* sodium pyrosilicate (Na6Si2O7) (P2/c, No. 13): evGW0@r2SCAN calculated band gap 6.52 eV
* CuIrMo4TaW (Pmm2, No. 25), +1% isotropic strain within the (010) plane: HSE06 hybrid DFT calculated band gap 0.00 eV
* GaInMgO4 (R3m, No. 160): DFT-LDA calculated band gap 2.06 eV
* Mo2S4Ta (C2/m, No. 12): HSE06 hybrid DFT calculated band gap 0.00 eV
* LuSe2 (Pma2, No. 28): HSE06 hybrid DFT calculated band gap 0.53 eV
* ordered Hf1.5Ti0.5CS (P-3m1, No. 164), P-3m1 ordered phase, 5% dissimilar pairs: DFT-LDA calculated band gap 0.00 eV
* Al3K2 (I4/mmm, No. 139), lattice fixed to that of K2In3: evGW0@r2SCAN calculated band gap 0.76 eV
* Cu3FO4S (P-43m, No. 215): MGGAC calculated band gap 0.00 eV
* Cd5SSeTe3 (R3m), +4.5% biaxial strain in the (0001) plane, other dimensions held: r2SCAN meta-GGA calculated band gap 0.58 eV
* HgPb3Se2Te2 (Cmmm, No. 65), -1.2% isotropic strain within the (010) plane: vdW-DF2 calculated band gap 0.00 eV
* Pd4Au5 (C2/m): HSEsol calculated band gap 0.00 eV
* FeGe4La2Rh (Amm2, No. 38), -0.75% isotropic strain within the (010) plane: r2SCAN meta-GGA calculated band gap 0.00 eV
* manganese diselenide (MnSe2) (P-3m1, No. 164), moments aligned in the same direction: HSE06 hybrid DFT calculated band gap 0.00 eV
* MgZn5Se2Te4 (P3m1): HSE06 hybrid DFT calculated band gap 1.66 eV
* nitrogen (N) (C2221, No. 20), at a pressure of 1.5 GPa: r2SCAN+D4 calculated band gap 7.46 eV [observed: N2 (Pa-3): optical gap 8.5 eV (film, 6 K, VUV absorption)]
* MnO4Ti (P21/c, No. 14), (001) plane strained biaxially by +2%, remaining dimensions unchanged: PBEsol+DMFT calculated band gap 1.75 eV
* CrPt (Pmma): PBEsol+DMFT (remark: not the ground state) calculated band gap 0.00 eV
* AgFeS2 (I-4): evGW@r2SCAN calculated band gap 2.46 eV [observed: AgFeS2 (I-42d): band gap 0.88 eV (nanostructure, optical measurements on nanowire ensembles)]
* MgPt5Pd2 (I4/mmm): SOGGA11 calculated band gap 0.00 eV
* lead carbonate (PbCO3) (Pmmn, No. 59), at a pressure of 8 GPa: revPBE0 calculated band gap 5.72 eV [observed: PbCO3 (Pnma) at ambient pressure: band gap 4.4 eV]
* PtSnTe6Ti (Cm, No. 8): SCAN (remark: doubtful: the gap is so narrow that the bands may be crossed or inverted) calculated band gap 0.03 eV
* zircon-type BVO: DD-r2SCANH calculated band gap 4.23 eV
* Mg2MoO5 (Cmcm, No. 63), at a pressure of 5 GPa: optB88-vdW calculated band gap 1.71 eV
* BaPPd (P63/mmc, No. 194): HSE06 hybrid DFT calculated band gap 0.00 eV